Within GGA-PBE, tetragonal HfGeO4 (#115) (remark: doubtful) is found to have a direction-averaged optical dielectric constant of 5.879.

Within PBE+D3(BJ), orthorhombic NaI (#65) is found to have a direction-averaged optical dielectric constant of 3.565 and a long-wavelength refractive index n∞ averaged over polarisation directions of 1.888. In experiments on NaI (Fm-3m), the electronic permittivity is 2.96 (squared refractive index extrapolated from visible to infinite wavelength) and the refractive index is 1.775 (undoped).

Within GGA-PBE, trigonal ordered Cd0.25Hg0.25Zn0.5S (#156) (under an applied pressure of 8 GPa) (remark: doubtful) is found to have a direction-averaged optical dielectric constant of 6.867 and a long-wavelength refractive index n∞ averaged over polarisation directions of 2.620.

Within GGA-PBE, trigonal Ga2AlPAs2 (#156) (remark: doubtful) is found to have a direction-averaged optical dielectric constant of 11.52.

cubic ordered ZnTe0.25Se0.75 (#215) was studied in GGA-PBEsol (remark: doubtful), where its direction-averaged optical dielectric constant equals 8.151.

Within GGA-PBEsol, rhombohedral Na4HgAs2 (#166) (remark: doubtful) is found to have a direction-averaged optical dielectric constant of 6.943 and a long-wavelength refractive index n∞ averaged over polarisation directions of 2.635.

Within GGA-PBE, fluorite-type SiO2 is found to have a direction-averaged optical dielectric constant of 4.340. Experimentally, SiO2 (α-quartz, P3121) has an electronic permittivity of 2.4.

Within GGA-PBEsol, trigonal MgCdZnTe3 (#156) (remark: doubtful) is found to have a direction-averaged optical dielectric constant of 7.878 and a long-wavelength refractive index n∞ averaged over polarisation directions of 2.807.

Within GGA-PBEsol, tetragonal AgTlI2 (#140) (+0.5% equibiaxial strain in (001)) (remark: doubtful) is found to have a direction-averaged optical dielectric constant of 7.213 and a long-wavelength refractive index n∞ averaged over polarisation directions of 2.686.

GaAlN2 (P3m1) (+3% biaxial strain in the (0001) plane) was studied in r²SCAN, where its direction-averaged optical dielectric constant equals 4.903, its long-wavelength refractive index n∞ averaged over polarisation directions equals 2.214 and its ne − no equals 0.000. Experiment gives Al0.5Ga0.5N (alloy, P63mc) an electronic permittivity of 4.4 (film, in the basal plane, infrared ellipsometry).

Within GGA-PBE, trigonal BaCd2P2 (#164) (+0.8% equibiaxial strain in (0001)) (remark: doubtful) is found to have a direction-averaged optical dielectric constant of 13.05 and a long-wavelength refractive index n∞ averaged over polarisation directions of 3.612.

orthorhombic ordered Ga0.5Al0.5P (#26) was studied in r²SCAN, where its direction-averaged optical dielectric constant equals 8.279 and its long-wavelength refractive index n∞ averaged over polarisation directions equals 2.877.

trigonal ordered Ga0.5Al0.5P0.5As0.5 (#156) (-0.5% equibiaxial strain in (0001)) was studied in GGA-PBEsol (remark: doubtful), where its direction-averaged optical dielectric constant equals 10.40 and its long-wavelength refractive index n∞ averaged over polarisation directions equals 3.224.

Within PBE+D3(BJ), trigonal ordered In0.5Ga0.5S0.25Se0.75 (#156) (remark: doubtful) is found to have a direction-averaged optical dielectric constant of 7.931.

Within GGA-PBEsol, trigonal ZrSiC2 (#156) (remark: doubtful) is found to have a direction-averaged optical dielectric constant of 15.60 and a long-wavelength refractive index n∞ averaged over polarisation directions of 3.949.

Within PBE+D3(BJ), hexagonal WSeTe (#187) (-0.75% equibiaxial strain in (0001)) (remark: doubtful) is found to have a direction-averaged optical dielectric constant of 15.70 and a long-wavelength refractive index n∞ averaged over polarisation directions of 3.963.